Computed values

PBEsol predicts that ScB₄P₅ (space group R3m) has a computed band gap of 0.00 eV.
PBEsol gives Au₂CuIn₃Sn₆ (space group Cm) an average volume per atom of 24.7 Å³/atom.
r²SCAN predicts that rock-salt MgSe (space group Fm-3m) has an average volume per atom of 20.4 Å³/atom.
r²SCAN gives In₃P₂As (space group I4̄m2) an average volume per atom of 26.6 Å³/atom.
MACE-MPA-0 (machine-learned potential) gives MnCo₆Pt (space group P4/mmm) (biaxially strained by +0.75% in the (100) plane) an average volume per atom of 11.9 Å³/atom.
r²SCAN predicts that SnGeSi₆ (space group P4̄2m) (remark: without LO-TO splitting) has a top zone-centre optical mode of 474 cm⁻¹.
PBEsol gives Fe₂Co₆NiSi₃ (space group I4/mmm) a magnetic moment per atom of 1.00 μB per atom.
PBE gives Li₄CaCdGe₂ (space group R3̄m) (biaxially strained by +2% in the (0001) plane, cell otherwise fixed) a D(E) averaged from about 0.2 eV below to about 0.2 eV above EF of 0.255 states/eV per atom, a strain-induced change in total energy of 3.663 meV per atom and a mean biaxial stress (tension positive) of 1.618 GPa.
PBE gives Mn₂SeTe (space group P6̄m2) a lattice parameter a of 3.922 Å, a unit cell dimension c of 6.338 Å, a crystal density of 6.224 g/cm³, a mean nearest-neighbour distance of 2.733 Å, a minimum first-shell coordination distance d_min of Te of 2.829 Å and a maximum first-shell Te–neighbour separation r_max of 2.829 Å.
Measurements on KCrSe2 (R-3m) find a saturation moment per atom of 0.6825 μB (in a saturating field, 2 K, vibrating-sample magnetometry). LDA predicts that KCrSe₂ (space group R3m) has a magnetic moment per atom of 0.75 μB per atom.
PBE predicts that TmFe₄Al₈ (space group I4/mmm) has an average volume per atom of 14.5 Å³/atom.
PET-OMat-S (machine-learned potential) predicts that B2 CoFe (under uniaxial strain of +3% in the [111] direction) has a strain-induced change in total energy of 8.784 meV per atom and a uniaxial tensile stress (negative in compression) of 7.902 GPa.
r²SCAN predicts that CoTaO₄ (space group I4₁md) has a maximum local spin moment of 2.970 μB.
PBEsol predicts that CaSc₂Ge₂ (space group P4mm) has a formation enthalpy of -0.41 eV per atom.
MACE-MPA-0 (machine-learned potential) gives ZrVN2 (space group P4/mmm) a B0 of 230 GPa.
PBEsol gives GeSi₃O₈ (space group P2/m) (under uniaxial strain of +3% in the [100] direction) a lattice parameter a of 4.375 Å, a lattice parameter b of 2.720 Å, a unit cell dimension c of 8.417 Å, a crystal density of 4.723 g/cm³, a mean nearest-neighbour distance of 1.793 Å and a minimum first-shell coordination distance d_min of Si of 1.772 Å.
r²SCAN predicts that merenskyite (PdTe₂) (at p = 6 GPa) (remark: without LO-TO splitting) has a top zone-centre optical mode of 192 cm⁻¹.
mBJ predicts that Rb₂KAsF₆ (space group Fm3̄m) (remark: doubtful) has a me* of 2.09 m_e.
LDA predicts that TiSSe (space group P6₃mc) has an average volume per atom of 19.2 Å³/atom.
PBE predicts that Co₄SnP₁₀ (space group R3m) has a formation enthalpy of -0.09 eV per atom.
PBEsol gives pyrargyrite (Ag₃SbS₃) (space group R3c) (at p = 0.5 GPa) a me* of 0.40 m_e.
PBEsol gives Ba₂SrTi₃O₉ (space group Cmmm) a computed band gap of 1.80 eV.
PBE gives pyrochlore Pb₂Nb₂O₇ (biaxially strained by -2.4% in the (001) plane) a me* of 0.89 m_e.
PBEsol predicts that a sheet of GeSe (uniaxial strain εxx = +2.25%, x ∥ shortest lattice vector) has a lattice parameter a of 4.030 Å, a lattice parameter b of 4.003 Å, a mean nearest-neighbour distance of 2.497 Å, a separation of the outermost nuclei along the surface normal of 2.652 Å, a minimum first-shell coordination distance d_min of Se of 2.497 Å and a maximum first-shell Se–neighbour separation r_max of 2.699 Å.